r2SCAN meta-GGA run on ordered MgTe0.75S0.25 (space group No. 8) finished: effective mass of electrons = 0.29 m₀
HSE12s run on PdNa2C2 (space group No. 164), -3.6% uniaxial deformation along [0001] finished: calculated lowest direct band-gap energy E_dir = 1.562 eV [measured: unstrained PdNa2C2 (P-3m1): smallest direct gap 2.09 eV (powder, diffuse reflectance)]
HSE06 hybrid DFT run on InCu (space group No. 194) (remark: without LO-TO splitting) finished: top zone-centre optical mode = 225 1/cm
PBEsol+D3 run on SrBaTeBr2 (space group No. 10) finished: mh* (harmonic average over directions) = 0.670 m₀, largest normal-mode wavenumber at the simulation cell's Brillouin-zone center = 155.1 1/cm
HSE06 hybrid DFT run on wurtzite cadmium oxide, (10-10) in-plane biaxial strain of +4.5% finished: calculated Eg = 1.00 eV [measured: unstrained CdO (Fm-3m): optical gap 2.5 eV]
r2SCAN+rVV10 run on MnSrCs2I5Br (space group No. 107) finished: magnetic moment per atom = 0.50 μB/atom
GGA-PBEsol run on SnCe3O8 (space group No. 221) finished: enthalpy of formation = -2.92 eV per atom
GGA-PBEsol run on Sn2STe (space group Cm) finished: theoretical density = 6.073 g/cm3, ⟨dNN⟩ = 2.912 Å, unit-cell parameter a = 7.390 Å, b = 4.264 Å, length of lattice vector c = 7.317 Å, lattice angle β of the conventional cell = 109.7 °
LAK run on PdMn7 (space group No. 229) finished: near-Fermi-level density of states (DOS, window half-width ≈ 0.2 eV) = 0.531 states/eV per atom, DOS spin polarization near EF = -43.60 %, maximum spin magnetic moment on a single atom = 4.009 Bohr magnetons
HSE06 hybrid DFT run on CdMgSi2Sb4 (space group No. 82) finished: calculated lowest direct band-gap energy E_dir = 1.330 eV
r2SCAN meta-GGA run on AlAuS2 (space group No. 15) finished: average bond length from S to its 4 closest atoms = 2.397 Å
HSE06 hybrid DFT run on Mo3Co (space group No. 71) finished: calculated Eg = 0.00 eV
GGA-PBEsol run on Zn2PdBa (space group No. 166), (0001) in-plane biaxial strain of +2.4% (remark: without LO-TO splitting) finished: top zone-centre optical mode = 157 1/cm
WC run on Cd3MgS2Se2 (space group No. 160) (remark: doubtful: the gap is so narrow that the bands may be crossed or inverted) finished: calculated Eg = 0.09 eV
r2SCAN meta-GGA run on silicon ditelluride (space group No. 227) (remark: without LO-TO splitting) finished: top zone-centre optical mode = 319 1/cm
r2SCAN meta-GGA run on Sn2TiWS8 (space group No. 12) finished: unit-cell parameter a = 12.50 Å, b = 7.463 Å, length of lattice vector c = 6.917 Å, theoretical density = 4.469 g/cm3, ⟨dNN⟩ = 2.448 Å, lattice angle β of the conventional cell = 123.3 °
r2SCAN+rVV10 run on CuPdTi2 (space group No. 123) finished: near-Fermi-level density of states (DOS, window half-width ≈ 0.2 eV) = 1.284 states/eV per atom, mean Fermi velocity ⟨vF⟩ = 2.542 10⁵ m/s
PET-OMat-S (machine-learned potential) run on BiCa2Ba2Te2Br (space group No. 139) finished: enthalpy of formation = -1.50 eV per atom
HISS run on SrSiP2 (space group I-42d) finished: volume = 22.8 Å^3/atom
PET-OMAD-S (machine-learned potential) run on Cu2Y3 (space group No. 65) finished: enthalpy of formation = -0.18 eV per atom
r2SCAN meta-GGA run on VTl3Se4 (space group No. 217) (remark: without LO-TO splitting) finished: top zone-centre optical mode = 374 1/cm [measured: highest zone-centre phonon 366 cm⁻¹ (at 300 K, by Raman spectroscopy)]
GGA-PBEsol run on Ru7Ir (space group Fmm2) finished: ρ(300 K) = 6.9 μΩ cm
AM05 run on InCuNiTi (space group No. 216) finished: volume = 14.1 Å^3/atom
AM05+SOC run on Cu2In (space group Fd-3m) (remark: doubtful: it includes the strain energy of another functional's geometry) finished: enthalpy of formation = -0.03 eV per atom [measured: Cu2In (η, P63/mmc): formation enthalpy -24 kJ/mol, or -0.0829 eV/atom]
PET-OMat-S (machine-learned potential) run on Ga2CuAgO4 (space group No. 187), (0001)-plane biaxial strain: -3.6%, cell clamped out of plane finished: lowest zone-center optical phonon frequency (negative if imaginary) = 33.86 1/cm
WC run on L12 InNi3, [001] axis strained by +2.4%, remaining dimensions unchanged finished: magnetic moment per atom = 0.18 μB/atom
r2SCAN+D3(BJ) run on ordered Ge0.5Si0.5C (space group No. 187), +0.5% uniaxial deformation along [1-100] finished: average transverse strain = -0.059 %
r2SCAN+D3(BJ) run on Ba5SrZrO8 (space group Immm) finished: mh* (harmonic average over directions) = 0.974 m₀, largest normal-mode wavenumber at the simulation cell's Brillouin-zone center = 552.2 1/cm, excess enthalpy over a mechanical mixture of Fm-3m Sr6ZrO8 and Fm-3m Ba6ZrO8 = 12.49 meV atom⁻¹
r2SCAN meta-GGA run on BeCa (space group No. 51) finished: volume = 26.0 Å^3/atom
r2SCAN+D3(BJ) run on Ba3AsBr3 (space group No. 221), lattice parameters set to Sr3AsBr3 values finished: lowest zone-center optical phonon frequency (negative if imaginary) = -37.57 1/cm, optical birefringence (extraordinary minus ordinary) = 0.000
GGA-PBEsol run on Mo2W (space group No. 129), lattice parameters set to TaMo2 values finished: near-Fermi-level density of states (DOS, window half-width ≈ 0.2 eV) = 0.578 states/eV per atom, intraband plasma frequency ωp (isotropic average) = 7.557 eV, Drude plasma frequency for light polarized in the basal plane = 7.635 eV, ħω_p,c = 7.400 eV, bulk resistivity × MFP, directional mean = 7.415 10⁻¹⁶ Ω m², in-plane ρ0 × λ (⊥ c) = 7.384 10⁻¹⁶ Ω m²
GGA-PBEsol run on CoPtMn (space group Imm2) (remark: doubtful) finished: theoretical density = 13.96 g/cm3, ⟨dNN⟩ = 2.541 Å, unit-cell parameter a = 2.618 Å, b = 3.591 Å, length of lattice vector c = 7.817 Å, mean bond length between the Mn site and its 12 nearest neighbours = 2.585 Å